Simulation summary

Within DFT (PBE), an ordered PdGe0.5Si0.5(010) slab (Pmc21) (film 12.6 angstroms in thickness) is found to have a surface energy of 1.4 J/m².

The (110) surface of CoPtPdNi (P4mm) (5.6 Å film) was studied in DFT (PBEsol), where its mean distance to the nearest neighbour equals 2.549 Å, its distance between the film's outermost nuclei equals 3.803 Å and its shortest distance between two atoms equals 2.501 Å.

L12 FeNi3 (Pm-3m) was studied in DFT (PBEsol), where its density of states within about 0.2 eV of the Fermi level equals 0.757 states/eV per atom, its spin polarisation near the Fermi level equals -58.75 % and its largest spin moment on one atom equals 2.828 μB. As measured, it has an ordered moment of 2.97 μB (Cu3Au type (L1_2), for Fe, 298 K, neutron diffraction and magnetization).

Neutral antisite Sn on the Si sublattice (Sn_Si) (site 1 of 4) in ordered Sn0.2Si0.8C (R3m) (calculated in a cell of 40 atoms) was studied in DFT (PBEsol), where its calculated widest gap near the Fermi level equals 0.678 eV and its calculated gap between filled and empty levels equals 0.678 eV.

A neutral O monovacancy (V_O) in AgLaO2 (P63/mmc) (32-atom supercell, referenced to the pure elements) was studied in r²SCAN+D4, where its formation energy equals 4.6 eV.

Al2CuO4 spinel was studied in WC (remark: doubtful: it includes the strain energy of another functional's geometry), where its formation energy equals -2.3 eV per atom. Experimentally, it has a formation enthalpy of -1824 kJ/mol (powder, DSC of the reaction with CO).

Within DFT (PBE), an ordered Sn0.5Si0.5O2(100) slab (Pmn21) (film 5.9 angstroms in thickness) (remark: doubtful: it includes the strain energy of another functional's geometry) is found to have a surface energy of 0.5 J/m².

Within PBE+D3, the (100) surface of alpha-CdSO4 (Pmn21) (6.5 Å film) is found to have a calculated smallest direct gap of 3.440 eV.